| formula | space group | case | theory | remark | result | measured |
|---|---|---|---|---|---|---|
| CaF2 | Fm-3m | Ru substituting for Ca, 1 in 8 | r²SCAN+rVV10 | - | net spin moment of the cell 4 μB; largest spin moment on one atom 3.308 μB | - |
| Pd₁₃Te₃ | Fd3̄m | - | r2SCAN | - | density of states within about 0.4 eV of the Fermi level 0.579 states/eV per atom | - |
| NbIr | P4/mmm | nickel on the iridium site, 1 of 16 replaced | HSE06 | - | substitution energy 0.94 eV | - |
| 1T-TiSe₂ | P3̄m1 | - | r2SCAN | - | density of states within about 0.4 eV of the Fermi level 0.296 states/eV per atom | - |
| Ti3Pt5 | P4/mmm | - | HSE06 | - | density of states within about 0.4 eV of the Fermi level 0.361 states/eV per atom | - |
| La₅Pb₃Se | P6₃/mcm | neutral selenium interstitial, 36-atom cell, μi = μi(pure element) | HSE06 | doubtful: it includes the strain energy of another functional's geometry | formation energy -1.49 eV | - |
| MoVSe₄ | Pmma | - | r2SCAN | - | density of states within about 0.4 eV of the Fermi level 0.390 states/eV per atom; spin polarisation near the Fermi level -22.38 %; largest spin moment on one atom 0.859 μB | - |
| (112̄0)-oriented Mg₃N₂ surface | R3̄c | 8.1 Å thick film | sX-LDA | - | calculated smallest direct gap 0.892 eV | bulk Mg3N2 (Ia-3): band gap = 2.8 eV |
| CaMgV₄O₁₀ | Amm2 | - | HSE06 | doubtful | hole mass (harmonic mean over directions) 7.226 m_e | - |
| Ge5Si2C9 | P1 | Sn substituting for Ge (site 2 of 5), 1 in 15 | vdW-DF3-opt1 | doubtful: it includes the strain energy of another functional's geometry | substitution energy 1.27 eV | - |
| (010)-oriented Pt₃Ni₂Al surface | Cmmm | 11.6 Å thick film | r2SCAN | - | density of states within about 0.2 eV of the Fermi level 0.731 states/eV per atom; spin polarisation near the Fermi level -61.78 %; largest spin moment on one atom 1.190 μB | - |
| (112̄0)-oriented Mo₂AlC surface | R3m | 6.0 Å thick film | r2SCAN | - | surface energy 2.60 J/m2 | - |
| YSc₄Hf | Amm2 | - | SevenNet-l3i5 (machine-learned potential) | - | shear modulus (Hill average) 26.77 GPa; Young's modulus (Hill average) 69.44 GPa; Poisson's ratio (Hill average) 0.297; longitudinal speed of sound in a polycrystal 4.350 km/s; transverse speed of sound in a polycrystal 2.338 km/s; elastic Debye temperature 264.9 K | - |
| YScCu | P31m | neutral Cu vacancy (3-fold site), 27-atom cell, from the pure elements | PBEsol | - | formation energy 1.08 eV | - |
| A15 Nb₃Sn | - | strontium on the niobium site, 1 of 24 replaced | MS-B86bl | - | density of states within about 0.4 eV of the Fermi level 1.021 states/eV per atom | - |
| Al₄Hf₂ZrC₆ | R3m | lead on the aluminum site (site 3 of 4), 1 of 16 replaced | r2SCAN | - | substitution energy 3.80 eV | - |
| ZrMn2B2 | I4/mmm | (100) surface, 10.1 Å film | r2SCAN | - | net magnetic moment 0.86 μB/atom | - |
| YRuIn₃ | Pm3̄m | - | SOGGA | - | density of states within about 0.4 eV of the Fermi level 0.454 states/eV per atom | - |
| stannite Cu₂CdGeS₄ | - | neutral copper on the cadmium site, 32 atoms per supercell | r2SCAN | - | calculated widest gap near the Fermi level 0.781 eV; calculated gap between filled and empty levels 0.000 eV | undoped Cu2CdGeS4 (orthorhombic, Pmn21): band gap = 2.05 eV |
| (001)-oriented PtAu₈ surface | I4/mmm | 8.1 Å thick film | EAM (force field) | - | surface energy 1.10 J/m2 | - |
| CaYIrZn | C2 | - | HSE06 | - | calculated band gap 0.00 eV | - |
| (100)-oriented Li₅CuO₄ surface | P1̄ | 6.6 Å thick film | PBEsol | - | surface energy 0.59 J/m2 | - |
| SrIrBN | P4/nmm | carbon on the nitrogen site, 1 of 8 replaced | r2SCAN | - | lattice constant a 3.785 Å; lattice constant c 8.070 Å; mean distance from the doped site to its nearest neighbour 1.468 Å; change in volume per atom 0.789 % | - |
| Fe₆Mn₂Co | R3̄ | - | vdW-DF2 | doubtful: it includes the strain energy of another functional's geometry | energy of mixing from Fe2Co and Fe2Mn in the P-3m1 structure 7.932 meV/atom | - |